First-principles data

B2NP (R3m) | HSEsol | calculated lowest direct band-gap energy E_dir 2.275 eV
sodium tetrachlorobismuthate (NaBiCl4) (C2/m) | DFT-LDA | calculated lowest direct band-gap energy E_dir 2.600 eV
ZrHf3SSe7 (Cm), sheet, layer count 1 | HSE06@PBE | calculated lowest direct band-gap energy E_dir 1.395 eV
Al2PAs (R3m), (11-20) surface, 9.9 Å film | HSE06 hybrid DFT | calculated lowest direct band-gap energy E_dir 1.932 eV
(11-20)-oriented HgCd2SeTe2 surface (P3m1), 9.0 Å thick film | HSE06 hybrid DFT | calculated lowest direct band-gap energy E_dir 1.806 eV
gallium monosulfide (GaS) (R-3m), sheet, 2L | PBEsol+D3(BJ) | calculated lowest direct band-gap energy E_dir 1.911 eV; vs observed: GaS (3-layer polytype, R-3m): band gap = 2.55 eV (film, room-temperature photoluminescence)
MoWSe4 (C2/m), sheet, layer count 1 | r2SCAN+D3(BJ) | calculated lowest direct band-gap energy E_dir 1.646 eV; vs observed: bulk MoWSe4 (alloy, P63/mmc): smallest direct gap = 1.6 eV (80 K, reflectance)
BiSnSbS4 (R3m), sheet, layer count 1 | PBE0@PBE | calculated lowest direct band-gap energy E_dir 1.835 eV